| crystal | symmetry | system | theory | remark | result | lab value |
|---|---|---|---|---|---|---|
| VNi3Se4 | P-43m | - | optB88-vdW | - | formation energy per atom -0.4 eV atom⁻¹ | - |
| Cs2SeCl4Br2 | I4/mmm | - | r²SCAN | - | a-axis length 7.569 Å; unit-cell parameter c 10.30 Å; volumetric mass density 3.638 g/cm^3; mean NN distance 2.751 Å; smallest first-neighbour distance of chlorine 2.428 Å; d_max from Cl to its first coordination shell 2.428 Å | - |
| Ga₃AlPAs₃ | No. 25 | uniaxial strain ε = +1.5% along [010] | DD-r2SCANH | - | calculated band gap Eg 1.8 eV | - |
| NaIn2BiI6 | R3 | - | vdW-DF3-opt2 | doubtful | average electron effective mass 0.77 m₀ | - |
| ordered NbSe₀.₅S₀.₅ | No. 25 | - | HSE06 | - | DOS within ~0.4 eV of EF 0.468 states/eV per atom; maximum phonon frequency at Γ (simulation cell) 381.0 cm⁻¹; ΔH_mix relative to NbS (P6̄m2) and NbSe (P6̄m2) -20.18 meV per atom | - |
| ilmenite-type NaNbO3 | R-3 | - | PBEsol | - | maximum phonon frequency at Γ (simulation cell) 778.3 cm⁻¹ | - |
| CaAuZn₂Si | No. 107 | -3.6% axial strain along [100] at fixed cross-section | HISS | - | frequency of the lowest Γ-point optical mode (negative values denote imaginary frequencies) 97.55 cm⁻¹ | - |
| WTaSi2 | P-6m2 | - | PET-OMAD-S (machine-learned potential) | without LO-TO splitting | maximum zone-center phonon frequency (no LO-TO splitting) 430 cm⁻¹ | - |
| Cd2ZnSeTe2 | I-4m2 | - | LAK | - | orientationally averaged effective hole mass (harmonic average) 0.241 m₀ | - |
| CaPd2Zn2 | I4/mmm | - | r2SCAN+SOC | - | DOS within ~0.2 eV of EF 0.324 states/eV per atom | - |
| A15 V3Si | Pm-3n | -3% uniaxial strain along [110] | HSE06 | - | DOS within ~0.2 eV of EF 0.777 states/eV per atom; ΔE vs. the undeformed cell -1.526 meV per atom; uniaxial stress σ (positive in tension) -2.250 GPa | - |
| Rb₂K₂Na₄Se₃S | No. 107 | - | optB88-vdW | doubtful | orientationally averaged effective hole mass (harmonic average) 1.321 m₀ | - |
| MgZnHgO₃ | No. 10 | +2% axial strain along [001] at fixed cross-section | r²SCAN | - | mean NN distance 2.063 Å | - |
| LiAgZnSiSe₃Te | No. 1 | - | PBEsol | - | frequency of the lowest Γ-point optical mode (negative values denote imaginary frequencies) 44.35 cm⁻¹ | - |
| KGaSiS₄ | No. 82 | - | MACE-MPA-0 (machine-learned potential) | - | volume per atom 26 Å3/atom | - |
| SnTiSi2O7 | C2 | on the lattice of SnZrSi2O7 | HSE06 | - | calculated smallest direct gap 2.879 eV | - |
| RaCaSe₂ | No. 166 | - | HISS | - | frequency of the lowest Γ-point optical mode (negative values denote imaginary frequencies) 82.35 cm⁻¹ | - |
| VSi₂ (vanadium disilicide) | No. 225 | - | HSE06 | doubtful: it includes the strain energy of another functional's geometry | formation energy per atom 0.3 eV atom⁻¹ | VSi2 (P6222): formation enthalpy = -125.52 kJ/mol (298 K) |
| ordered Hf₀.₅Zr₀.₅O₂ | No. 31 | - | r²SCAN | - | calculated band gap Eg 3.7 eV | - |
| BaCdLa₂O₅ | No. 71 | - | OFR2 | - | average electron effective mass 0.81 m₀ | - |
| Sc₂ZnAl₃ | No. 166 | - | PBEsol | - | DOS within ~0.2 eV of EF 0.736 states/eV per atom; Voigt–Reuss–Hill shear modulus 69.57 GPa; polycrystalline Young's modulus (Hill) 166.8 GPa; second-order elastic constant C11 187.3 GPa; second-order elastic constant C12 45.22 GPa; second-order elastic constant C13 44.06 GPa | - |
| Mg2ZnS3 | Cc | - | r²SCAN | - | frequency of the lowest Γ-point optical mode (negative values denote imaginary frequencies) 78.38 cm⁻¹ | - |
| TaNbRuN₃ | No. 38 | - | HSEsol | - | DOS within ~0.2 eV of EF 0.267 states/eV per atom | - |
| NiTe₂ (nickel ditelluride) | No. 205 | - | HSE12 | - | calculated band gap Eg 0.0 eV | NiTe2 (P-3m1): band gap = 0 eV (a metal, no gap) |